intermetallic AuAgMg2 [No. 123] by MACE-MPA-0 (machine-learned potential) -> volume 18.2 Å^3/atom
Cd1 O10 P2 V2 [No. 43] by r²SCAN -> maximum local spin moment 1.080 Bohr magnetons
As1 Au1 F4 [No. 65] by PET-MAD-S 1.6+D3(BJ) (machine-learned potential) (remark: without LO-TO splitting) -> highest-frequency Γ mode without LO–TO splitting 446 cm-1
B1 HfC by r²SCAN -> volume 12.4 Å^3/atom
S2 Se2 Sn1 Ti1 [No. 6] by PET-MAD-S 1.6 (machine-learned potential) (remark: doubtful: it includes the strain energy of another functional's geometry) -> heat of formation -0.89 eV/atom
intermetallic Ru3Ga [No. 194] by LAK (remark: doubtful: the average over energy may be far from the value at the Fermi level itself, and can even change the other way) -> density of states within about 0.2 eV of the Fermi energy 0.735 states/eV per atom
Al1 Ga1 N1 Sb1 [No. 25] by PBE+D3 -> volume 18.7 Å^3/atom
W4S3Se5 [P3m1], -2% biaxial strain in the (0001) plane by r²SCAN -> calculated bandgap energy 0.91 eV
RbAsF6 [R-3], at 6 GPa by GW (G0W0 from PBE) -> calculated bandgap energy 9.78 eV
La2ZnPbO6 [P4/mmm] by MACE-MPA-0+D3(BJ) (machine-learned potential) -> volume 13.8 Å^3/atom
rocksalt KBr [No. 225] by B3LYP -> calculated bandgap energy 5.88 eV; vs expt.: band gap 7.4 eV
ordered In0.5Ga0.5S [No. 156] by LDA -> volume 22.9 Å^3/atom
Sb [No. 221], at 1 GPa by LDA+SOC -> ⟨vF⟩ 15.74 10⁵ m/s
InAl2P3 [P3m1], +2% uniaxial strain along [1-100] by PBE -> lowest Γ-point phonon frequency excluding acoustic modes (imaginary reported as negative) 64.96 cm-1, mean clamped-ion dielectric constant 8.993, zero-frequency electronic refractive index (directional average) 2.999
LiLaTi2O6 [I-42m] by PBEsol -> volume 11.1 Å^3/atom
Hf1 O4 Si1 [No. 4], -3% biaxial strain parallel to (001) by B3LYP+D3(BJ) -> calculated direct band gap 6.612 eV